Computed values

hexagonal PrH3O3 / DFT (LDA) / largest on-site spin moment 2.080 μ_B
Cr2O3 (R-3c) / WC / largest on-site spin moment 2.637 μ_B; vs measured: ordered moment 2.48 μB (for Cr, by spherical neutron polarimetry)
CaLuVO4 (Aem2) / DFT (r2SCAN) / largest on-site spin moment 1.800 μ_B
Ti2Ni21C6 (Fm-3m) / DFT (PBE) / largest on-site spin moment 0.000 μ_B
Ag1 Co1 O6 Si2 (No. 15) / DFT (r2SCAN) / largest on-site spin moment 2.860 μ_B
Cr6 Mo1 O16 Sr4 (No. 5) / DFT (r2SCAN) / largest on-site spin moment 2.750 μ_B
Rb4 S4 V1 (No. 215) / hybrid DFT (HSE06) (remark: doubtful: the run may have ended in a false, metastable or unconverged electronic or spin state) / largest on-site spin moment 1.208 μ_B
Mn2 S1 Se1 (No. 187), uniaxial strain ∥ [1-100]: +1% / LAK / largest on-site spin moment 4.156 μ_B
BaTi2Mn2O9 (Pmmn) / PBE+U / largest on-site spin moment 3.120 μ_B
Cr1 Hg1 O4 Zn1 (No. 95) / DFT (r2SCAN) / largest on-site spin moment 2.200 μ_B
Cr2 O5 Zr1 (No. 63) / PBE+U / largest on-site spin moment 2.950 μ_B
Cr1 N2 Zr1 (No. 164), constrained to the ZrMoN2 lattice / DFT (PBEsol) (remark: doubtful) / largest on-site spin moment 1.687 μ_B
Ni2ZnO4 (I41/a) / HSEsol / largest on-site spin moment 0.869 μ_B
Co1 O2 Zn1 (No. 8), biaxially strained by -0.75% in the (001) plane / PBE+U / largest on-site spin moment 2.517 μ_B
Mn2AgF6 (P321) / PBE+U / largest on-site spin moment 4.610 μ_B
B2 Mn1 O6 Sr1 (No. 148) / PBE+U / largest on-site spin moment 3.180 μ_B
Mo1 S6 Sn2 (No. 12) / hybrid DFT (HSE06) / largest on-site spin moment 1.711 μ_B
Gd1 O3 Sc1 (No. 62) / WC / largest on-site spin moment 6.906 μ_B
Ba3 Cr4 O12 Sr1 (No. 47) / PBE+U / largest on-site spin moment 2.530 μ_B
Cr2 Mg1 Se4 (No. 227), at 5 GPa / hybrid DFT (HSE06) / largest on-site spin moment 3.191 μ_B
Al13 Fe4 Si4 (No. 216) / DFT (PBE) / largest on-site spin moment 0.000 μ_B
Fe2 Mn2 O9 Sc2 (No. 14) / PBE+U / largest on-site spin moment 4.240 μ_B
Cs4 O7 V2 (No. 194) / PBE+U / largest on-site spin moment 0.000 μ_B
Ag3 O13 Ti4 V2 (No. 12) / DFT (r2SCAN) / largest on-site spin moment 1.430 μ_B